Computed values

YCr2AlO6 in R3, R3 order with 50% unlike pairs | HSE06 (remark: not the ground state) | average volume per atom: 10 A^3/atom
NaCuPS4 in I-4, #82 | PET-OMat-S (machine-learned potential) | average volume per atom: 23 A^3/atom
Ta3AgAu in Fmm2, #42, ordered, space group I4mm | r2SCAN+D3(BJ)-ATM | average volume per atom: 17 A^3/atom
Ba6SnO8 in Fm-3m, #225 | r²SCAN | average volume per atom: 21 A^3/atom
stannite CZGeSe in I-42m, #121, +2.25% isotropic strain within the (110) plane | PBE0-1/3 | average volume per atom: 23 A^3/atom [measured: unstrained Cu2ZnGeSe4 (I-42m): volume = 21.73 Å³/atom (diffraction)]
Cs2NiTeO6 in P-3m1, at 8 GPa | SG4 | average volume per atom: 15 A^3/atom
MgCd2Te3 in Cm, #8, ordered, space group Imm2 | GGA-PBEsol | average volume per atom: 34 A^3/atom
Ta4Rh in I4/m, #87, -3% isotropic strain within the (001) plane | GGA-PBEsol | average volume per atom: 16 A^3/atom
Sc4In3N7 in I4/mmm, #139, +0.5% isotropic strain within the (001) plane | PET-MAD-S 1.6 (machine-learned potential) | average volume per atom: 12 A^3/atom
Si3GeC2 in Cmc21, #36, +0.5% uniaxial strain parallel to [100] | r²SCAN | average volume per atom: 13 A^3/atom
Mg4In2AsPN8 in Pm, #6 | PET-OMat-S (machine-learned potential) | average volume per atom: 13 A^3/atom
C14 TiCr2 | CHGNet 0.3.0 (machine-learned potential) | average volume per atom: 14 A^3/atom [measured: volume = 14.05 Å³/atom (diffraction)]
W2Co2NiRh in C2, #5 | PET-OMAD-S (machine-learned potential) | average volume per atom: 13 A^3/atom
SnSiO4 in F-43m, #216 | GGA-PBEsol | average volume per atom: 22 A^3/atom
SrTa2Nb2O11 in Cm, #8 | PET-MAD-S 1.6 (machine-learned potential) | average volume per atom: 16 A^3/atom
Ta6FeC3S6 in C2/m, #12 | GGA-PBEsol | average volume per atom: 14 A^3/atom